Computed values

PrTh$_4$N$_5$ in I4/m; DFT-r2SCAN; volume 17 Å³ per atom
Ba$_3$Rh(CN)$_3$ in P6$_3$/m; DFT-r2SCAN; formation energy -0.7 eV per atom
MoBe$_4$Cd$_3$Sn$_8$P$_{16}$ in I$\bar{4}$; r2SCANh; volume 22 Å³ per atom
Ag$_{16}$Ga$_7$Al$_8$AsS$_{32}$ in I$\bar{4}$; r2SCANh; theoretical band gap 2.1 eV
Co$_2$Al$_3$ in I4/mmm; DFT-r2SCAN; density 5.42 g/cm³; energy above competing phases 19 meV/atom; cohesive energy 4.50 eV/atom; states at Fermi level 0.24 per eV per atom
Zr$_2$Zn$_3$Al in R$\bar{3}$m; r2SCAN+rVV10; mean surface energy of the equilibrium shape 1.968 J/m²; flatness of the equilibrium shape 1.01; elongation of the equilibrium shape 1; sphericity of the equilibrium shape 0.97; formation energy of a 5 nm particle -0.196 eV per atom
CaTiO$_3$ in R$\bar{3}$; DFT-r2SCAN; density 3.73 g/cm³; energy above competing phases 49 meV/atom; cohesive energy 6.46 eV/atom; vs measured: CaTiO3 (Pnma): density 3.98 g/cm³ (298 K)
Ba$_3$TaNbO$_7$ in I4mm, neutral vacant O site (Va$_{\mathrm{O}}$), O-rich limit; DFT-r2SCAN; formation energy 6.2 eV
Na$_2$CdSnS$_4$ in I$\bar{4}$; r2SCAN+rVV10; volume 26 Å³ per atom
BaCuSiTe$_3$ in Pc; DFT-HSE06; theoretical band gap 2.1 eV; vs measured: BaCuSiTe3 (monoclinic): band gap 1.65 eV
chalcopyrite-type BeSiP$_2$; the study of doping limits (r2SCAN, against HSE06's band edges); n-type doping limit below the conduction-band bottom -0.364 eV; p-type doping limit above the valence-band top 0.00 eV
CuTaO$_3$ in C2/m, (110) face; the study of adsorption in HSE06 (starting from r2SCAN's structures); adsorption energy of H2O by HSE06 -0.57 eV; adsorption energy of NH3 by HSE06 -0.88 eV; adsorption energy of H2O less that of NH3 by HSE06 0.31 eV
Bi$_2$Ir$_2$O$_7$ pyrochlore; DFT-r2SCAN; magnetic moment 0.0 μB per atom
AlMoO3 in P21/m, (001) surface; r2SCAN+U+rVV10; surface energy 0.8 J/m²
CuB₂C₈N₈ in C2/m, monoclinic; r2SCAN+rVV10; bulk modulus 22 GPa
Zr2TlN in P63/mmc; DFT-r2SCAN; bulk modulus 138 GPa
diopside (CaMgSi$_2$O$_6$); r2SCAN+rVV10; shear modulus 76 GPa; Young's modulus 189 GPa; vs measured: shear modulus 72.7 GPa (Brillouin scattering), Young's modulus 170 GPa (diopside, sintered bioceramic)
BaZnAsF in P4/nmm; DFT-HSE06; theoretical band gap 1.0 eV
CaGa$_2$P$_2$ in P6$_3$/mmc; DD-RSH-CAM with spin-orbit coupling; theoretical band gap 0.8 eV
Ta$_3$Nb$_2$Ge$_4$ in P2$_1$/c, (10$\bar{1}$) face; DFT-r2SCAN; work function 4.1 eV
BaSc$_2$Bi$_2$O in P4/mmm; DFT-r2SCAN; formation energy -1.8 eV per atom
Hf$_2$GaC in P6$_3$/mmc, (20$\bar{2}$1) face; DFT-r2SCAN; surface energy 2.1 J/m²
Tb$_3$Si$_2$S$_8$I in C2/c, (312) face; DFT-r2SCAN; surface energy 0.4 J/m²
Ni4B3 in C2/c; DFT-r2SCAN; elongation of the equilibrium shape 1.09; flatness of the equilibrium shape 1.031; share of the equilibrium shape on its main form of face 20 %; mean surface energy of the equilibrium shape 2.23 J/m²; formation energy of a 5 nm particle -0.132 eV per atom; sphericity of the equilibrium shape 0.94
Hf$_2$GeN in P6$_3$/mmc, Cl interstitial defect (Cl$_{\mathrm{i}}$); DFT-r2SCAN; volume that one added Cl atom takes up 20.4 Å³; change of the cell's net moment with one Cl atom added 0.00 μB
Ru$_{15}$InB$_{24}$ in P3m1; DFT-r2SCAN; magnetic moment 0.0 μB per atom
Ca$_2$CrWO$_6$ in P2$_1$/c; r2SCAN+U; density 6.01 g/cm³
ordered Sn$_{0.75}$Ge$_{0.25}$O$_2$ in Immm, I interstitial defect (I$_{\mathrm{i}}$); a hydrogen-like model (on r2SCAN's band mass) (remark: a hydrogen-like estimate); defect's donor level, below the conduction-band bottom 0.02 eV
Mg5GaSn in C2/m; DFT-r2SCAN; formation energy -0.2 eV per atom
Ti$_2$Ni in Fd$\bar{3}$m, elements: metals; DFT (LDA); energy of the cheapest swap of two unlike atoms 0.38 eV
half-Heusler ThPtSn; DFT-HSE06; theoretical band gap 1.1 eV
HgZn3Te4 in Pmn21; r2SCAN+rVV10; density 6.36 g/cm³; energy above competing phases 9 meV/atom; cohesive energy 2.39 eV/atom